Simulation summary

1. T2-MgAl₂C₂ [P3̄m1, #164], Ag_Mg, 1 in 9: DFT (LDA) (remark: doubtful) calculated largest energy gap near the Fermi level 1.212 eV
2. GeSi₂N₄ [Cc, #9], neutral Liᵢ, 28-atom cell: revPBE calculated largest energy gap near the Fermi level 3.216 eV, calculated highest occupied to lowest unoccupied eigenvalue gap 0.000 eV
3. cubic WO₃, F_O, 1 in 24: DFT (PBE) calculated largest energy gap near the Fermi level 0.344 eV, calculated highest occupied to lowest unoccupied eigenvalue gap 0.000 eV; vs experiment: undoped WO3 (phase not stated): band gap = 2.7 eV (indirect, approximate)
4. ScGaN₂ [R3̄m, #166], neutral N_Ga, 28-atom cell: DFT (r2SCAN) calculated largest energy gap near the Fermi level 1.415 eV, calculated highest occupied to lowest unoccupied eigenvalue gap 1.415 eV
5. ScAl₃N₄ [Pm3̄m, #221]: hybrid DFT (HSE06) calculated largest energy gap near the Fermi level 3.430 eV, calculated highest occupied to lowest unoccupied eigenvalue gap 3.430 eV
6. SrPbTi₂O₆ [Pmm2, #25]: HSEsol calculated largest energy gap near the Fermi level 3.749 eV, calculated highest occupied to lowest unoccupied eigenvalue gap 3.749 eV; vs experiment: Pb0.5Sr0.5TiO3 (alloy): optical gap = 3.55 eV (film)
7. SnSi₅ [Fmm2, #42]: hybrid DFT (HSE06) calculated largest energy gap near the Fermi level 0.687 eV, calculated highest occupied to lowest unoccupied eigenvalue gap 0.687 eV
8. rhombohedral KNbO₃ [R3m, #160], Ru_Nb, 1 in 7: HSE06@PBE calculated largest energy gap near the Fermi level 2.440 eV, calculated highest occupied to lowest unoccupied eigenvalue gap 2.440 eV, M_tot per cell 3 Bohr magnetons, largest atomic spin magnetic moment 1.755 Bohr magnetons
9. defect chalcopyrite ZnGa₂S₄ [I4̄, #82], Pb_Ga (site 1 of 2), 1 in 10: HSE06@PBE calculated largest energy gap near the Fermi level 1.317 eV, calculated highest occupied to lowest unoccupied eigenvalue gap 0.758 eV, M_tot per cell 1 Bohr magnetons, largest atomic spin magnetic moment 0.114 Bohr magnetons
10. Al₂SeS [R3m, #160], neutral Alᵢ, 28-atom cell: PBE+D3(BJ) calculated largest energy gap near the Fermi level 0.618 eV, calculated highest occupied to lowest unoccupied eigenvalue gap 0.000 eV
11. half-Heusler TiPtGe [F4̄3m, #216], Co_Pt, 1 in 8: DFT (PBEsol) calculated largest energy gap near the Fermi level 0.906 eV, calculated highest occupied to lowest unoccupied eigenvalue gap 0.000 eV
12. ZrGeO₄ [I4̄m2, #119], Ta_Zr, 1 in 5: DFT (r2SCAN) calculated largest energy gap near the Fermi level 3.518 eV, calculated highest occupied to lowest unoccupied eigenvalue gap 0.000 eV
13. B₅N₂P₂As [Cm, #8], neutral v_As, 40-atom cell: DFT (PBE) calculated largest energy gap near the Fermi level 0.417 eV, calculated highest occupied to lowest unoccupied eigenvalue gap 0.000 eV
14. CaZrO₃ [P3m1, #156], Hf_Zr, under +2% of biaxial strain in the (0001) plane (on the ordered crystal's own axes), 1 in 6: DFT (LDA) calculated largest energy gap near the Fermi level 3.537 eV, calculated highest occupied to lowest unoccupied eigenvalue gap 3.537 eV
15. CdZnGe₂O₆ [R3, #146], neutral v_Ge (site 2 of 2), 40-atom cell: DFT (PBEsol) calculated largest energy gap near the Fermi level 1.550 eV, calculated highest occupied to lowest unoccupied eigenvalue gap 0.000 eV
16. Cs₃ZnBr₅ [I4/mcm, #140], Ga_Zn, 1 in 4: HSE06@PBE calculated largest energy gap near the Fermi level 2.519 eV, calculated highest occupied to lowest unoccupied eigenvalue gap 1.004 eV, M_tot per cell 1 Bohr magnetons, largest atomic spin magnetic moment 0.263 Bohr magnetons
17. Na₃PSe₄ [P4̄2₁c, #114]: HSE06@PBE calculated largest energy gap near the Fermi level 2.015 eV, calculated highest occupied to lowest unoccupied eigenvalue gap 2.015 eV
18. Al₂PSb [R3m, #160], neutral Sb_Al (next to 3 P and 1 Sb), 28-atom cell: hybrid DFT (HSE06) calculated largest energy gap near the Fermi level 1.233 eV, calculated highest occupied to lowest unoccupied eigenvalue gap 1.233 eV
19. KNaSe [F-43m]: RPBE calculated largest energy gap near the Fermi level 2.071 eV, calculated highest occupied to lowest unoccupied eigenvalue gap 2.071 eV
20. CdHg₂Zn₂Te₅ [Imm2, #44], neutral v_Te (next to 4 Zn), 30-atom cell: HSE06@PBE calculated largest energy gap near the Fermi level 1.267 eV, calculated highest occupied to lowest unoccupied eigenvalue gap 1.267 eV
21. RbMgH3 [Pm-3m], K substituting for Rb, 1 in 8: DFT (PBE) calculated largest energy gap near the Fermi level 2.285 eV, calculated highest occupied to lowest unoccupied eigenvalue gap 2.285 eV
22. 2H-MoSe₂ [P6₃/mmc, #194]: PBE0@PBE calculated largest energy gap near the Fermi level 1.849 eV, calculated highest occupied to lowest unoccupied eigenvalue gap 1.849 eV; vs experiment: band gap = 1.09 eV (2H, bulk)
23. Zn₃SSe₂ [P6₃mc, #186], I_Se (site 1 of 2), 25% I: HSEsol calculated largest energy gap near the Fermi level 1.196 eV, calculated highest occupied to lowest unoccupied eigenvalue gap 0.000 eV
24. W3MoS8 [Pmm2], neutral S-on-W antisite (site 1 of 3), 24-atom cell: HSE06@PBE (remark: doubtful) calculated largest energy gap near the Fermi level 0.633 eV; vs experiment: Mo0.25W0.75S2 (alloy, P63/mmc): band gap = 2.27 eV (1 layer, 300 K, scanning tunnelling spectroscopy)